- La$_{2}$Cr$_{2}$CSi$_{2}$ (I4/mmm), at 4 GPa: hybrid DFT (HSE06) theoretical bandgap 0.00 eV
- OsBi$_{6}$O$_{12}$ (R$\bar{3}$), at 4 GPa: DFT (r2SCAN) mean atomic volume 14.5 Å³ per atom
- ordered BeZnS$_{0.5}$Te$_{1.5}$ (Pmm2): B1WC strong-absorption onset (α = 10 μm⁻¹) 3.602 eV, R(589 nm) 21.91 %, optical constant n at 589 nm 2.760, imaginary part of the refractive index at 589 nm 0.000, optical constant n at 193 nm 2.203, imaginary part of the refractive index at 193 nm 2.671
- Ca3Ir2O6 (R-3c): MACE-MPA-0 (machine-learned potential) (remark: without LO-TO splitting) highest optical phonon frequency at Γ 526 cm-1
- BaAg$_{2}$Pd (Cmcm), biaxially strained by +0.8% in the (100) plane: DFT (PBEsol) mean atomic volume 24.0 Å³ per atom
- Li4NCl (R-3m): DFT (PBEsol) cell length a 3.612 Å, length of lattice vector c 19.62 Å, ρ$_{calc}$ 1.735 g/cc, mean nearest-neighbour distance 2.068 Å, distance from lithium to the closest atom in its first coordination shell 1.906 Å, longest Li–neighbour distance in the first coordination sphere 2.139 Å [observed: a = 3.661, c = 19.743 Å (powder X-ray diffraction)]
- CuS (P6$_{3}$mc): hybrid DFT (HSE06) (remark: doubtful: it includes the strain energy of another functional's geometry) ΔH$_{f}$ -0.07 eV atom⁻¹ [observed: CuS (P63/mmc): formation enthalpy = -53.1 kJ/mol (298 K)]
- Co$_{2}$PtCu$_{4}$Al$_{3}$ (P3m1): DFT (PBEsol) total magnetic moment per atom 0.08 Bohr magnetons per atom
- Mg2Al2Se5 (P-3m1), at 1 GPa: DD-RSH-CAM theoretical smallest direct gap 2.629 eV
- MgLa$_{3}$Mn (Pm$\bar{3}$m): MACE-MPA-0 (machine-learned potential) mean atomic volume 30.5 Å³ per atom
- Ti$_{8}$AgPdZn$_{2}$ (I4/mmm): DFT (PBEsol) mean atomic volume 15.9 Å³ per atom
- GdTaS4 (C2/c): DFT (r2SCAN) ΔH$_{f}$ -1.56 eV atom⁻¹
- Y$_{3}$PdNiCuSi$_{3}$ (P$\bar{6}$), biaxially strained by +1.2% in the (0001) plane: DFT (r2SCAN) strain along the (0001) plane normal -1.076 %
- La$_{2}$SnBr$_{2}$ (R$\bar{3}$m): mBEEF theoretical bandgap 0.45 eV
- NbPd$_{3}$Pt$_{5}$ (Imm2): PBEsol+DMFT largest screened d-shell local moment in the paramagnetic phase 0.050 μB, instantaneous d-shell moment (maximum over sites) 1.704 μB, mass enhancement m*/m 1.031
- MnFe2Co4Pt2 (P3m1), -1% biaxial strain in the (0001) plane: DFT (r2SCAN) total magnetic moment per atom 1.88 Bohr magnetons per atom
- Al$_{2}$SnTe (I$\bar{4}$2d), at the lattice parameters of Al$_{2}$SnSe: DFT (r2SCAN) Debye characteristic temperature from elastic data 269.4 K
- thortveitite-type Co$_{2}$P$_{2}$O$_{7}$, magnetic configuration: parallel: DFT (r2SCAN) total magnetic moment per atom 0.55 Bohr magnetons per atom
- α-PbO2-type SnO$_{2}$ (Pbcn): SCAN strong-absorption onset (α = 10 μm⁻¹) 4.068 eV, R(589 nm) 13.13 %, optical constant n at 589 nm 2.136, imaginary part of the refractive index at 589 nm 0.030, optical constant n at 193 nm 2.278, imaginary part of the refractive index at 193 nm 0.607 [observed: SnO2 (P42/mnm): refractive index = 2 (at 589 nm)]
- C4H11NO2S (Pmn21): HISS theoretical bandgap 8.56 eV
- Xe (P6$_{3}$/mmc): HSE06+BSE lowest direct exciton binding energy 1.541 eV, energy of the lowest optically active exciton 5.842 eV, n$_{BSE}$(589 nm) 1.594 [observed: Xe (solid, Fm-3m): exciton binding energy = 1.02 eV (depends on the exciton model applied), refractive index = 1.49 (at 488 nm, 60 K)]
- Sc$_{4}$RhCo$_{2}$Hg (R$\bar{3}$m), +2.4% (0001) biaxial strain, out-of-plane dimension fixed: hybrid DFT (HSE06) total magnetic moment per atom 0.34 Bohr magnetons per atom
- Rb2MnBr4 (Fmmm), -1% uniaxial strain along [001]: optPBE-vdW largest local magnetic moment (spin contribution) 4.319 μB
- W$_{3}$ReO$_{12}$ (I4mm): DFT (LDA) mean atomic volume 13.4 Å³ per atom
- Ca$_{2}$TaPbO$_{6}$ (R3): DFT (PBEsol) ΔH$_{f}$ -2.54 eV atom⁻¹
- Sr$_{3}$Mn$_{2}$FeO$_{9}$ (P3m1): DFT (PBEsol) total magnetic moment per atom 0.27 Bohr magnetons per atom
- C$_{7}$H$_{4}$NiO$_{2}$S$_{7}$ (C2/c): r2SCAN+D3(BJ) hole conductivity effective mass (directional harmonic mean) 3.966 m_e
- TiTa2Nb4 (C2/m): PET-OMat-S (machine-learned potential) ΔH$_{f}$ 0.02 eV atom⁻¹
- La$_{2}$YIn$_{3}$Se$_{6}$ (C2/m): SevenNet-0 (machine-learned potential) ΔH$_{f}$ -1.37 eV atom⁻¹
- Sb$_{2}$S$_{7}$ (P$\bar{1}$), biaxially strained by -3% in the (001) plane: PBEsol+D3(BJ) theoretical smallest direct gap 0.952 eV
- rhombohedral graphite (C), under uniaxial strain of -1% in the [0001] direction: rev-vdW-DF2 (remark: doubtful: so small a gap may close between the k-points) strong-absorption onset (α = 10 μm⁻¹) 0.169 eV, R(589 nm) 26.85 %, optical constant n at 589 nm 2.597, imaginary part of the refractive index at 589 nm 1.124, optical constant n at 193 nm 0.940, imaginary part of the refractive index at 193 nm 0.432 [observed: unstrained C (diamond, Fd-3m): refractive index = 2.42 (visible light)]
- Sc$_{2}$AuAl$_{4}$Ge$_{2}$ (I4/mmm): DFT (r2SCAN) ΔH$_{f}$ -0.47 eV atom⁻¹